Calculated properties

With PET-OMat-S (machine-learned potential), we obtain for rhombohedral intermetallic PtCu₂Al₂ (R3m, no. 160) a C44 of 45.77 GPa, a VRH Poisson's ratio of 0.341, a longitudinal wave speed cL in a polycrystal of 4.567 km/s, a polycrystalline shear wave velocity of 2.242 km/s and a ΘD (elastic) of 310.7 K.
With PBE+D3(BJ), we obtain for hexagonal ordered W₀.₅Mo₀.₅Se₂ (P6̄m2, no. 187) ((0001) in-plane biaxial strain of +0.8%) (remark: doubtful) an average electronic part of the relative permittivity of 13.79 and a static refractive index n(0) averaged over directions of 3.713.
Calculations on monoclinic TiSnPt₂S₈ (titanium tin platinum sulfide) (C2/m, no. 12) ((001) in-plane biaxial strain of +2.4%) with GFN1-xTB (tight binding) (remark: doubtful: it relaxed to a cell whose proportions differ from the given one's by over 8%) yield a computed Eg^dir of 0.511 eV.
With SevenNet-l3i5+D3(BJ) (machine-learned potential), we obtain for Gd2O2Se (P-3m1) (-0.75% uniaxial strain along [0001]) a lowest zone-center optical phonon frequency (negative if imaginary) of 96.39 cm-1.
With PBE+U, we obtain for PdZnCr4O8 (F-43m) a net magnetic moment μ of 0.7 μ_B/atom.
With PBEsol, we obtain for monoclinic triiron tetraselenide (C2/m, no. 12) (in the ferromagnetic phase) an average DOS within approximately ±0.4 eV of the Fermi level of 0.928 states/eV per atom, a spin polarization near the Fermi level of -37.89 % and a largest single-site spin moment (m_max) of 1.809 μB. In the lab, Fe3Se4 (monoclinic Cr3S4 type, C2/m) shows an ordered moment of 2.89 μB (powder, for Fe, 4.2 K, neutron diffraction).
Calculations on orthorhombic Sn₂PbSi₅ (tin lead silicide) (Cmm2, no. 35) with MACE-MPA-0 (machine-learned potential) yield a G_VRH of 18.78 GPa, a VRH Young's modulus of 50.67 GPa, a VRH Poisson's ratio of 0.349, a longitudinal wave speed cL in a polycrystal of 4.170 km/s, a polycrystalline shear wave velocity of 2.007 km/s and a ΘD (elastic) of 226.6 K.
Calculations on scheelite-type yttrium vanadate (I4₁/a, no. 88) with GW (G₀W₀@PBE) yield a computed energy band gap of 4.7 eV. When YVO4 (I41/amd) is measured, the band gap is 3.8 eV.